Task: estimate the r²SCAN+D3(BJ) result for triclinic C20Cl14N4 (P-1) (at 3 GPa).
Answer: orientationally averaged effective hole mass (harmonic average) 3.498 m₀

Q: What does DFT (LDA) give for TiRh3 (Pm-3m) (remark: doubtful: the k-mesh, or the interpolation on it, may be too coarse)?
A: The N(E) within ~0.2 eV of EF is 0.957 states/eV per atom.

Q: What does rev-vdW-DF2 give for triclinic HfPtSe8Zr2 (P1)?
A: The cell volume per atom is 24.0 Å^3/atom.

Task: estimate the PET-MAD-S 1.6+D3(BJ) (machine-learned potential) result for tetragonal CuFSrTe (P4/nmm) (remark: doubtful: the cell is unstable against strain in DFT).
Answer: elastic tensor component C11 114.1 GPa, elastic tensor component C12 30.48 GPa, elastic tensor component C13 45.37 GPa, elastic tensor component C33 66.51 GPa and elastic tensor component C44 -23.59 GPa

Q: What does OFR2 give for tetragonal Hf2Si2Ta (P4/mbm)?
A: The N(E) within ~0.2 eV of EF is 0.364 states/eV per atom.

Q: What does DFT (r2SCAN) give for monoclinic Cu8Ti3 (C2/m)?
A: The ρ_calc is 7.667 g/cm³, the mean nearest-neighbour distance is 2.560 Å, the lattice parameter along the a axis is 7.993 Å, the lattice parameter b is 3.804 Å, the unit-cell edge length c is 9.775 Å and the angle between the a and c axes of the conventional cell is 108.1 deg.

Task: estimate the PBE+U result for Rb3Ni2F9 (P63/mmc).
Answer: lattice parameter along the a axis 6.064 Å and unit-cell edge length c 14.71 Å

Q: What does DFT (PBEsol) give for tetragonal AgFLaSb (P4/nmm) (-2% axial strain in the [001] direction)?
A: The cell volume per atom is 20.4 Å^3/atom.

Experimentally, GaMg2 (P-62c) has a volume of 20.15 Å³/atom (diffraction).
Q: What does SevenNet-0 (machine-learned potential) give for hexagonal GaMg2 (P-62c)?
A: The cell volume per atom is 20.6 Å^3/atom.

Task: estimate the TASK result for cubic Na3Te4V (P-43m) (in the Ag3VTe4 lattice).
Answer: computed bandgap 1.21 eV

Task: estimate the DFT (r2SCAN) result for monoclinic NbS8Ta5 (Pm) (at 4.5 GPa).
Answer: computed bandgap 0.00 eV

Q: What does DFT (r2SCAN) give for tetragonal HfSe6Sr2Ti (P4mm) (at 1.5 GPa)?
A: The lattice parameter along the a axis is 5.066 Å, the unit-cell edge length c is 10.18 Å, the ρ_calc is 5.563 g/cm³, the mean nearest-neighbour distance is 2.669 Å, the shortest Hf–X distance (X in the first shell) is 2.482 Å and the distance from hafnium to the furthest atom in its first coordination sphere is 2.725 Å.

Q: What does N12 give for rhombohedral AgCa2Cl6Li (R3) (remark: doubtful)?
A: The orientationally averaged effective hole mass (harmonic average) is 3.575 m₀.

Experimentally, unstrained Nb2Se3 (P21/m) has a band gap of 0 eV (a metal, no gap).
Task: estimate the PBEsol+D3(BJ)-ATM result for monoclinic Nb2Se3 (P2_1/m) (ε_biax = +1.2% in the (100) plane).
Answer: computed bandgap 0.00 eV

Task: estimate the DFT (r2SCAN) result for orthorhombic CaIn6Ni2Pd2 (Amm2).
Answer: formation enthalpy -0.39 eV/atom

Task: estimate the DFT (PBEsol) result for FeCo2Al3 (P4/mmm).
Answer: total magnetic moment per atom 0.06 μB/atom